Calculated properties

Compound, Space group, Theory, Result, experiment
orthorhombic CuInTe₂, Pna2₁, GGA-PBE, formation energy from the elements -0.26 eV/atom, CuInTe2 (I-42d): formation enthalpy -107.1 kJ/mol
CaBeB2C, Pnma, r2SCAN meta-GGA, volume per atom 10.0 A^3/atom, -
hexagonal Sc₅NiSi₃, P6₃/mcm, GGA-PBE, ρ_calc 3.68 g/cm³; formation energy with respect to competing phases 116 meV atom⁻¹; cohesive energy of the solid 4.99 eV/atom; density of states at the Fermi level 0.80 per eV per atom, -
alpha-GaF₃, -, GGA-PBE, formation energy from the elements -2.58 eV/atom, formation enthalpy -1163 kJ/mol (298 K)
trigonal SrGaGeH, P3m1, HSE06 hybrid DFT, calculated VBM–CBM gap 1.04 eV, -
hexagonal CdSb₂O₆, P6₃/mcm, r2SCAN meta-GGA, formation energy from the elements -1.51 eV/atom, -
cubic Ba₂PdWO₆, Fm3̄m, r2SCAN meta-GGA, ρ_calc 7.78 g/cm³; formation energy with respect to competing phases 64 meV atom⁻¹; cohesive energy of the solid 5.73 eV/atom, -
orthorhombic Cs₂NaLaSb₂, Ibam, r2SCAN meta-GGA, formation energy from the elements -0.88 eV/atom, -
RbTaReO6, Imma, r2SCAN+rVV10, volume per atom 15.1 A^3/atom, -
KLiSi2O5, P21, r2SCAN meta-GGA, volume per atom 13.1 A^3/atom, "volume 12.99 Å³/atom (150 K, diffraction)"
AlB2-type NbB2, P6/mmm, r2SCAN meta-GGA, shear modulus 209.9 GPa; tensile modulus 510 GPa, Young's modulus 637 GPa (298 K)
hexagonal Hf₆NiGa₂, P6̄2m, r2SCAN meta-GGA, formation energy from the elements -0.42 eV/atom, -